{"formula": "ordered Sn1.5Si1.5N4", "sg": "C2, No. 5", "case": "uniaxially strained by +0.5% along [001]", "xc": "DFT (PBEsol)", "hole effective mass (harmonic mean over directions) [m₀]": 1.438, "E_strained − E_unstrained [meV atom⁻¹]": 0.117, "uniaxial stress (+ tensile, − compressive) [GPa]": 0.695}
{"formula": "La5OsSe4", "sg": "I4/m, No. 87", "xc": "PET-OMat-S (machine-learned potential)", "remark": "without LO-TO splitting", "ω_max(Γ) [1/cm]": 160}
{"formula": "NaCuBi2O2Se2", "sg": "P-4m2", "xc": "AM05", "remark": "doubtful: it includes the strain energy of another functional's geometry", "formation energy from the elements [eV atom⁻¹]": -0.73}
{"formula": "Ti4AlGaC2", "sg": "P-6m2, No. 187", "xc": "DFT (PBEsol)", "formation energy from the elements [eV atom⁻¹]": -0.80}
{"formula": "AgNiS2", "sg": "P63/mmc, No. 194", "case": "+1.5% equibiaxial strain in (0001)", "xc": "DFT (r2SCAN)", "mean density of states in a window of roughly ±0.2 eV centred on EF [states/eV per atom]": 0.686, "E_strained − E_unstrained [meV atom⁻¹]": 3.339, "avg. in-plane stress (+ = tension) [GPa]": 2.101}
{"formula": "YCuS2", "sg": "C2/m, No. 12", "xc": "hybrid DFT (HSE06)", "electron band mass [m₀]": 0.83}
{"formula": "chromium sesquiselenide", "sg": "P-31c, No. 163", "case": "+1% equibiaxial strain in (0001)", "xc": "DFT (r2SCAN)", "mean density of states in a window of roughly ±0.4 eV centred on EF [states/eV per atom]": 0.159, "spin polarisation in the vicinity of the Fermi level [%]": 88.38, "highest spin magnetic moment among all atomic sites [μB]": 3.243, "E_strained − E_unstrained [meV atom⁻¹]": 1.567, "avg. in-plane stress (+ = tension) [GPa]": 1.277, "expt.": "unstrained Cr2Se3 (R-3): ordered moment 2.6 μB (for Cr, 6.5 K, quoted from the magnetic structure study of Adachi et al.)"}
{"formula": "InGa3Tl4Se8", "sg": "P3m1, No. 156", "case": "+0.5% equibiaxial strain in (0001)", "xc": "rev-vdW-DF2", "cell volume per atom [Å³/atom]": 28.8}